Task: estimate the r2SCAN result for the (110) surface plane of Sc$_2$NbZn (P4/mmm, tetragonal) (8.7 Å film).
Answer: work function φ 3.83 eV

Task: estimate the r2SCAN result for a substitutional Zn impurity at the Al site in magnesium aluminum oxide spinel (Fd-3m, cubic) (1 in 16).
Answer: unit-cell parameter a 8.108 Å, average distance from the dopant site to its 6 nearest neighbors 2.035 Å and volumetric strain based on volume per atom 0.868 %

Q: What does r2SCAN give for the (101) surface of Ir3Ga2Al (P4/mmm) (8.6 Å film)?
A: The work function φ is 4.23 eV.

Q: What does LDA give for Ni2Mo3O8 (P63mc)?
A: The largest atomic spin magnetic moment is 1.481 μ_B.
In experiments on Ni2Mo3O8 (P63mc), the ordered moment is 1.47 μB (hexagonal, polar honeycomb M2Mo3O8 type, single crystal, for Ni, 2 K, single-crystal neutron diffraction).

Task: estimate the RPA@r²SCAN result for KNaTa2O6 (P4/mmm).
Answer: formation energy from the elements -2.86 eV per atom

Task: estimate the r²SCAN+rVV10 result for Mg2MnCl6 (C2/m).
Answer: largest atomic spin magnetic moment 4.560 μ_B

Q: What does MACE-MPA-0 (machine-learned potential) give for La5Cu4Zn (P4/mmm)?
A: The volume is 24.9 Å³/atom.

Q: What does r2SCAN give for a neutral La-site vacancy (18-fold site) in La$_3$Ag$_5$Zn$_6$ (C2/m, monoclinic) (28-atom cell)?
A: The mean density of states in a window of roughly ±0.4 eV centred on E$_F$ is 0.526 states/eV per atom.

Task: estimate the r2SCAN result for a substitutional S impurity at the O site (3-fold site) in SrCuO$_2$ (Cmcm, orthorhombic) (1 in 16).
Answer: mean density of states in a window of roughly ±0.4 eV centred on E$_F$ 0.165 states/eV per atom

Q: What does PBEsol give for the (001) surface plane of ordered Sr$_{0.8}$Ca$_{0.2}$O (I4/m, tetragonal) (7.6 Å film)?
A: The ionization potential is 3.71 eV.

Task: estimate the HSE06 result for a substitutional O impurity at the S site in Li$_6$S$_2$Se (C2/m, monoclinic) (1 in 8) (remark: doubtful: it includes the strain energy of another functional's geometry).
Answer: energy of substitution -0.10 eV

Q: What does r2SCAN give for BaHfP2 (C2/m)?
A: The mean density of states in a window of roughly ±0.4 eV centred on E$_F$ is 0.150 states/eV per atom, the modulus of rigidity (Hill average) is 48.89 GPa, the E$_{VRH}$ is 121.0 GPa, the Hill-averaged Poisson ratio is 0.238, the polycrystalline longitudinal sound velocity is 4.718 km/s and the speed of sound (shear waves, polycrystal) is 2.768 km/s.

Task: estimate the r²SCAN+D3(BJ) result for a substitutional As impurity at the Ta site in 2H-tantalum diselenide (1 in 8).
Answer: mean density of states in a window of roughly ±0.4 eV centred on E$_F$ 0.479 states/eV per atom

Q: What does r2SCAN give for ordered Ba$_{1.5}$Sr$_{0.5}$CuSi$_2$O$_7$ (Cm, monoclinic)?
A: The volume is 14.9 Å³/atom.

Task: estimate the rVV10 result for a neutral Mo-on-Sn antisite (site 1 of 2) in NbMoSn2S8 (Pmm2) (24-atom cell, from the pure elements).
Answer: E$_f$ -1.13 eV

Task: estimate the HSE06 result for the (110) surface of Sn2HgS3 (I4/mmm) (11.5 Å film).
Answer: ionization potential 4.63 eV

Q: What does PBEsol give for Pd$_3$Ni$_3$Ge$_2$Si (P-62m, hexagonal)?
A: The C33 is 225.3 GPa, the C44 is 98.92 GPa, the Hill-averaged Poisson ratio is 0.357, the polycrystalline longitudinal sound velocity is 5.382 km/s, the speed of sound (shear waves, polycrystal) is 2.536 km/s and the Debye temperature from elastic constants is 362.7 K.

Task: estimate the PET-OMAD-S (machine-learned potential) result for Ga$_8$Al$_3$ (C2/m, monoclinic) (remark: doubtful: it relaxed to a cell whose proportions differ from the given one's by over 8%).
Answer: lowest optical-branch frequency at the BZ center (negative for an imaginary mode) 33.22 1/cm

Q: What does HSE06 give for the (111) surface plane of Zr$_3$Sn (Pm-3m, cubic) (10.2 Å film)?
A: The calculated E$_g$ is 0.00 eV.
Experimentally, bulk Zr3Sn (A15, Pm-3n) has a band gap of 0 eV (a metal, no gap).

Q: What does HISS give for the (10-10) surface plane of magnesium cyanamide (MgCN$_2$) (R-3m, rhombohedral) (4.7 Å film) (remark: doubtful: it includes the strain energy of another functional's geometry)?
A: The surface energy γ is 1.51 J m⁻².

Q: What does r2SCAN give for the (010) surface of MoAs2 (C2/m) (6.6 Å film)?
A: The work function φ is 4.64 eV.

Q: What does PBEsol give for a substitutional Na impurity at the Ca site in CaCuF$_5$ (C2/c, monoclinic) (1 in 4) (remark: not the ground state; doubtful)?
A: The energy of substitution is 5.84 eV.

Q: What does PBEsol give for SnPb$_5$SeTe$_2$S$_3$ (Pm, monoclinic) (remark: doubtful: two programs disagree under PBEsol)?
A: The CBM effective mass is 0.49 m_0.

Task: estimate the HSEsol result for a sheet of ordered PtSe$_{1.5}$Te$_{0.5}$.
Answer: CBM depth below vacuum 4.79 eV